DFT results

formula  symmetry  system  method  remark  result  experiment
SnGeSiN4  P21/m  -  DFT-r2SCAN  -  calculated band gap 2.25 eV  -
WMoSi4  C2/m, #12  -  DFT-r2SCAN  -  density of states within about 0.2 eV of the Fermi level 0.073 states/eV per atom  -
beta-gallium(III) oxide  -  -  DFT (LDA)  doubtful: it includes the strain energy of another functional's geometry  formation energy -2.14 eV per atom  formation enthalpy -1089.1 kJ/mol (monoclinic, 298 K)
MgCr2O4 (magnesium chromite)  I4_1/amd, #141  -  DFT-r2SCAN  -  lattice constant a 5.925 Å; lattice constant c 8.258 Å  a = 5.896, c = 8.321 Å (10 K, high-resolution neutron powder diffraction)
WPb2  P6_222, #180  (0001) slab, 12.6 Å film  DFT-PBE  -  work function 4.16 eV  -
RuGeS  Pmn2_1, #31  neutral Ge vacancy, 24-atom cell, from the pure elements  DFT-PBE  -  formation energy 3.02 eV  -
HfTaSe4  P-3m1, #164  Nb at the Ta position, 1 in 4  rev-vdW-DF2  -  density of states within about 0.4 eV of the Fermi level 0.362 states/eV per atom  -
SiC (silicon carbide)  P3m1, #156  -  PET-OMat-S (machine-learned potential)  -  volume 10.9 Å³ per atom  SiC (R3m): volume 10.33 Å³/atom (diffraction)
ferrite (iron)  -  (0 0 1) slab, 8.5 Å film  DFT-PBE  -  work function 3.91 eV  work function 4.67 eV ((001) face)
face-centered cubic zirconium  -  -  DFT-r2SCAN  -  lattice constant a 4.536 Å; density 6.492 g/cm³; mean distance to the nearest neighbour 3.207 Å; shortest distance between two atoms 3.207 Å  Zr (P63/mmc): density 6.506 g/cm³ (at STP)
RbFe2As2  I4/mmm  (101) surface, 7.2 Å film  DFT-PBEsol  -  surface energy 0.97 J/m²  -
Mo4S5Se3  Pm, #6  -  DFT (LDA)  -  calculated widest gap near the Fermi level 0.601 eV; calculated gap between filled and empty levels 0.601 eV  -
4H-lead(II) iodide  -  nanosheet, 2 layers  GLLB-SC  -  hole mass (harmonic mean over directions) 2.342 m_e  -
SrAlSi  P-6m2, #187  Bi at the Si position, 1 in 8  PW91  -  substitution energy 0.75 eV  -
Lu  P63/mmc  (0001) surface, 21.9 Å film  DFT-PBE  -  calculated band gap 0.00 eV  bulk Lu (P63/mmc): band gap 0 eV (a metal, no gap)
HfTi2N3  Immm, #71  -  PET-MAD-S 1.6 (machine-learned potential)  -  lowest optical phonon at the zone centre (negative if imaginary) 150.9 cm⁻¹  -